r2SCAN run on SrRhAl₄Si₂ [P4/mmm, #123] finished: volume = 18.4 Å³/atom
r2SCAN run on Ag₅Au₁₂Ga₂ [C2/m, #12] finished: volume = 17.6 Å³/atom
r2SCAN+rVV10 run on K₃Bi₂PuTe₆ [C2/m, #12] finished: volume = 36.5 Å³/atom
r2SCAN run on KMgP3O9 [R3] finished: volume = 15.0 Å³/atom; vs observed: KMgP3O9 (P-6c2): volume = 13.19 Å³/atom (diffraction)
r2SCAN run on Sr₃Au₂In₃ [Cmcm, #63] finished: volume = 28.8 Å³/atom
r2SCAN run on Cs₂Al₂O(OH)₆ [Aea2, #41] finished: volume = 12.9 Å³/atom
r2SCAN run on Hf₂CuSi₂ [C2/m, #12] finished: volume = 15.8 Å³/atom
r2SCAN+rVV10 run on K₃La₂AcS₆ [C2/m, #12] finished: volume = 29.4 Å³/atom
r2SCAN run on YbPd [Pnma, #62] finished: volume = 22.1 Å³/atom; vs observed: YbPd (Pm-3m): volume = 20.35 Å³/atom (diffraction)
r2SCAN+rVV10 run on C10H10Cl4I2N2O2U [C2/m] finished: volume = 14.9 Å³/atom; vs observed: volume = 15.22 Å³/atom (293 K, diffraction)
r2SCAN run on MgCuBi [P6₃mc, #186] finished: volume = 21.4 Å³/atom
r2SCAN run on CaCuZn [C2/m, #12] finished: volume = 19.4 Å³/atom